First-principles data

We ran CHGNet 0.3.0 (machine-learned potential) on CrO in P42/mmc (remark: not the ground state; without LO-TO splitting) and found that its highest zone-center phonon frequency is 369 cm⁻¹.

We ran DFT (PBEsol) on MoS₃ in Pbcn (remark: without LO-TO splitting) and found that its highest zone-center phonon frequency is 549 cm⁻¹.

We ran DFT (PBEsol) on LaZrB₄ in P6/mmm (remark: without LO-TO splitting) and found that its highest zone-center phonon frequency is 741 cm⁻¹.

When Al6NP4As in P3m1 is calculated with GFN1-xTB (tight binding) (remark: without LO-TO splitting), the highest zone-center phonon frequency is 502 cm⁻¹.

We ran DFT (PBEsol) on La₂Ru₂GeSi in P4mm (under 6 GPa) (remark: without LO-TO splitting) and found that its highest zone-center phonon frequency is 368 cm⁻¹.

When CaBiSe₃ in C2/m is calculated with DFT (PBEsol) (remark: without LO-TO splitting), the highest zone-center phonon frequency is 208 cm⁻¹.

When MgHfBi in P4/nmm is calculated with DFT (PBEsol) (remark: without LO-TO splitting), the highest zone-center phonon frequency is 229 cm⁻¹.

When Hg₄ZnS₃Se₂ in R3m is calculated with PET-OMAD-S (machine-learned potential) (remark: without LO-TO splitting), the highest zone-center phonon frequency is 308 cm⁻¹.

When 1T-TiS₂ in P3̄m1 (+2.4% shear deformation between [11̄00] and [112̄0]) is calculated with HSE06+D3(BJ) (remark: without LO-TO splitting), the highest zone-center phonon frequency is 415 cm⁻¹.

When Hf₂GaSb₃ in P4̄m2 (under 6 GPa) is calculated with DFT (PBEsol) (remark: without LO-TO splitting), the highest zone-center phonon frequency is 223 cm⁻¹.

When CsKAuP in P21/m (at 1 GPa) is calculated with DFT (PBEsol) (remark: without LO-TO splitting), the highest zone-center phonon frequency is 319 cm⁻¹.

Experiment gives unstrained BN (hexagonal, AA' stacking, P63/mmc) a highest zone-centre phonon of 1366 cm⁻¹ (Raman spectroscopy). When h-BN in P63/mmc (+3% shear strain between [0001] and [1-100]) is calculated with r2SCAN+rVV10 (remark: doubtful: the differences between the cells may be largely numerical noise or rounding; without LO-TO splitting), the highest zone-center phonon frequency is 1371 cm⁻¹.

When Sb3P in P-1 is calculated with rVV10 (remark: without LO-TO splitting), the highest zone-center phonon frequency is 277 cm⁻¹.

We ran r2SCAN+D3(BJ) on In2Bi2Se5 in P-3m1 (-4.5% biaxial strain in the (0001) plane) (remark: without LO-TO splitting) and found that its highest zone-center phonon frequency is 192 cm⁻¹.

We ran PET-OMAD-S (machine-learned potential) on In₃GaAsPSb₂ in Cm ((001) biaxial strain, ε = -0.5%) (remark: without LO-TO splitting) and found that its highest zone-center phonon frequency is 329 cm⁻¹.

When Ba₂LaO₃F in P4/nmm is calculated with DFT (PBEsol) (remark: without LO-TO splitting), the highest zone-center phonon frequency is 555 cm⁻¹.

We ran DFT (PBEsol) on L12 TiNi₃ (remark: without LO-TO splitting) and found that its highest zone-center phonon frequency is 280 cm⁻¹.

When CrB-type YGe ((001) biaxial strain, ε = +1.6%) is calculated with vdW-DF3-opt1 (remark: without LO-TO splitting), the highest zone-center phonon frequency is 206 cm⁻¹.

When Sr₂PdPt in R3m (at the lattice parameters of Sr₂PdCu) is calculated with DFT (PBEsol) (remark: without LO-TO splitting), the highest zone-center phonon frequency is 229 cm⁻¹.

We ran r2SCAN meta-GGA on Lu₂O₂Te in P3̄m1 ((101̄0) biaxial strain, ε = -1%) (remark: without LO-TO splitting) and found that its highest zone-center phonon frequency is 487 cm⁻¹.

When Ti₄Cr in I4/m ((001) biaxial strain, ε = +1.5%) is calculated with r2SCAN meta-GGA (remark: without LO-TO splitting), the highest zone-center phonon frequency is 265 cm⁻¹.

When Ba₂CaNbO₆ in C2/m (uniaxial [100] strain of -1.5%) is calculated with r2SCAN meta-GGA (remark: without LO-TO splitting), the highest zone-center phonon frequency is 756 cm⁻¹.

When Ti₂CuPd₅ in I4/mmm is calculated with r2SCAN meta-GGA (remark: without LO-TO splitting), the highest zone-center phonon frequency is 247 cm⁻¹.

We ran PET-OMat-S (machine-learned potential) on HgSc2Se4 in P-42m (on the lattice of HgGa2Se4) (remark: without LO-TO splitting) and found that its highest zone-center phonon frequency is 304 cm⁻¹.